Calculated properties

DFT-r2SCAN predicts that trigonal V₁₀Si₆C [P-31m, #162] has a V/N of 12.3 Å³ per atom.
BLYP gives Sc2SbSe [R-3m] a mean density of states in a window of roughly ±0.2 eV centred on EF of 0.508 states/eV per atom and a mean carrier speed at the Fermi energy of 4.605 10⁵ m/s.
r2SCAN+D3(BJ) gives 1T-vanadium disulfide (-0.5% isotropic strain within the (10-10) plane) a calculated energy band gap of 0.00 eV.
DFT-r2SCAN predicts that tetragonal strontium nickel tin germanide (SrNiSn₂Ge) [I4mm, #107] has a B0 of 70 GPa.
DFT-PBEsol gives orthorhombic Sc₄GeSe₃ [Pmmm, #47] a V/N of 19.9 Å³ per atom.
DFT-PBEsol gives CaPb3 [Pm-3m] (-2% biaxial strain in the (001) plane) (remark: doubtful) a mean density of states in a window of roughly ±0.2 eV centred on EF of 0.450 states/eV per atom and a mean carrier speed at the Fermi energy of 5.250 10⁵ m/s.
r2SCAN+D3(BJ)-ATM predicts that monoclinic lithium silver iodide (Li₃AgI₄) [Pc, #7] (remark: doubtful: it includes the strain energy of another functional's geometry) has an energy relative to the ordered I-42m structure of 0.121 meV atom⁻¹.
DFT-r2SCAN gives orthorhombic Ag-Cu compound Ag₉Cu [Pmmm, #47] (remark: doubtful: the k-mesh, or the interpolation on it, may be too coarse) a mean density of states in a window of roughly ±0.2 eV centred on EF of 0.243 states/eV per atom.
DFT-r2SCAN predicts that monoclinic lutetium aluminum niobium oxide (Lu₂AlNbO₇) [Cm, #8] has a V/N of 14.2 Å³ per atom.
DFT-PBEsol predicts that monoclinic Au₂HgSiS₃Se [Cm, #8] has a V/N of 22.2 Å³ per atom.
DFT-r2SCAN predicts that trigonal Ga₃As₂Se [P-3m1, #164] has a V/N of 19.3 Å³ per atom.
DFT-PBEsol gives orthorhombic barium hafnium tin sulfide (Ba₂HfSnS₆) [Pmn2₁, #31] an electron effective mass of 0.31 mₑ.
HSE06+D3(BJ) predicts that monoclinic C₆Br₄S₄ [P2₁/c, #14] has a calculated energy band gap of 2.07 eV.
DFT-HSE06 predicts that tetragonal Mn-Ni-Co-Pt compound MnNi₃Co₃Pt [P4mm, #99] (remark: doubtful: the cell isn't fully relaxed) has an E_f of -0.25 eV per atom.
DFT-PBEsol predicts that Sr2SO [Pmma] has an E_f of -2.29 eV per atom.
DFT-PBEsol gives IrCo5Al6 [Cmmm] a V/N of 11.7 Å³ per atom.
DFT-r2SCAN predicts that tetragonal Sc-Pd-Ga compound Sc₅PdGa₄ [P4/mmm, #123] has a B0 of 89 GPa.
PBEsol+U gives cubic perovskite barium plutonate a net spin moment of 0.80 Bohr magnetons per atom.
DFT-PBEsol gives trigonal Nb-Co-Pt compound Nb₃Co₈Pt [P3m1, #156] a net spin moment of 0.14 Bohr magnetons per atom.
HSEsol gives a 2D sheet of indium(III) iodide (InI₃) an electron effective mass of 1.31 mₑ.
DFT-PBEsol gives tetragonal Mn-Ga-Al compound MnGaAl [P4₂/mmc, #131] an E_f of -0.19 eV per atom.
DFT-HSE06 gives tetragonal Rb₂SbSeCl₅ [I4mm, #107] a calculated energy band gap of 1.19 eV.
SevenNet-l3i5 (machine-learned potential) predicts that Zn4S3Se [P3m1] has a V/N of 21.1 Å³ per atom.
MACE-MPA-0 (machine-learned potential) predicts that tetragonal Mn-Co-In compound MnCo₂In₃ [P4/mmm, #123] (remark: without LO-TO splitting) has a maximum zone-center phonon frequency (no LO-TO splitting) of 173 cm^-1.
rev-vdW-DF2 predicts that orthorhombic Sn₄Mg₄Te₃Se₅ [Cmm2, #35] has a hole effective mass (harmonic mean over directions) of 0.224 mₑ.
DFT-PBEsol predicts that rhombohedral sodium scandium bismuth oxide (NaScBi₂O₆) [R3, #146] (remark: doubtful) has an ε(0) of 21.7.
rSCAN predicts that δ-vanadium nitride (at 8 GPa) has a V/N of 8.5 Å³ per atom. Measurements on VN (Fm-3m) at ambient pressure find a volume of 8.79 Å³/atom (diffraction).
DFT-r2SCAN gives orthorhombic Cu-Ag compound Cu₃Ag [Pmm2, #25] a V/N of 13.0 Å³ per atom.
HSE06+D3 gives triclinic mercury gallium chloride (HgGaCl₄) [P-1, #2] (at 2 GPa) a unit cell dimension a of 6.246 Å, a lattice constant b of 6.260 Å, a unit cell dimension c of 9.062 Å, a ρ_calc of 4.531 g/cc, an avg. NN distance rNN of 2.230 Å and a minimum distance from Ga to its nearest neighbors of 2.149 Å.
DFT-PBEsol gives orthorhombic SrAsF [Cmcm, #63] a lowest zone-centre optic mode frequency (negative when imaginary) of 87.52 cm^-1.
r2SCAN+D3(BJ) predicts that monoclinic hafnium platinum selenide (HfPt₂Se₆) [C2/m, #12] has a calculated energy band gap of 0.69 eV.
r2SCAN+rVV10 gives monoclinic ordered GeSe₀.₂₅S₀.₇₅ [Pm, #6] (Pm-ordered, unlike-pair fraction 50%) a ρ_calc of 3.986 g/cc and an avg. NN distance rNN of 2.429 Å.